LaTaO4 (Pmma) by DFT-HSE06 -> volume 13.4 Å³ per atom [experiment: LaTaO4 (Cmc21): volume 13.72 Å³/atom (diffraction)]
SrGdAu2Sb2 (P63/mmc) by r2SCAN+rVV10 -> volume 26.2 Å³ per atom
RbBi$_3$O$_4$I$_2$ (Amm2) by DFT-r2SCAN -> volume 23.9 Å³ per atom
CuNbI6 (P1) by DFT-HSE06 -> computed least direct gap 0.99 eV
Cr$_2$CCl$_2$ (R$\bar{3}$m) by DFT-r2SCAN -> net moment 0.00 μB per atom
VTcF$_6$ (R$\bar{3}$), transition: Curie by r2SCAN+U fit to orders, Monte Carlo -> Curie temperature by the fit to orders 289 K
TbCo3B2 (P6/mmm, #191) by DFT-r2SCAN (remark: 4f moments left out) -> largest atomic moment 0.62 μB, magnetisation 0.00 T, size of the spin polarisation at Fermi level 0.0 %, lead of parallel spins over the best other order -17 meV per magnetic atom [experiment: ordered moment 5.4 μB (for Tb, neutron scattering), saturation moment per atom 1.15 μB]
cinnabar-type HgSe (P3221) by r2SCAN+D4 -> volume 26.7 Å³ per atom [experiment: HgSe (F-43m): volume 28.07 Å³/atom (diffraction)]
Ca$_2$Cr$_2$Si$_2$C (I4/mmm) by DFT-r2SCAN -> energy of formation -0.32 eV per atom
Gd$_2$Ge$_2$WSiO$_{12}$ (C2) by r2SCAN+U -> density 6.83 g/cm³
Ba$_2$MgCd$_3$Sb$_4$ (P3m1) by DFT-PBE -> density 5.62 g/cm³, energy above competing phases -2 meV/atom, cohesive energy 2.45 eV/atom, states at Fermi level 0.013 per eV per atom
AgBa$_2$O$_3$ (Immm) by DFT-HSE06 -> density 6.58 g/cm³
LiAlI4 (P-42c) by r2SCAN+rVV10 -> energy of formation -0.97 eV per atom
HgF2 (P-3m1) by r2SCAN+D4 -> volume 14.5 Å³ per atom [experiment: HgF2 (Fm-3m): volume 14.17 Å³/atom (diffraction)]
Li$_2$MnF$_4$ (Fd$\bar{3}$m) by r2SCAN+U -> density 3.20 g/cm³, energy above competing phases 60 meV/atom
LiTaFe2H6 (Fm-3m), no spin by DFT-r2SCAN -> volume 6.7 Å³ per atom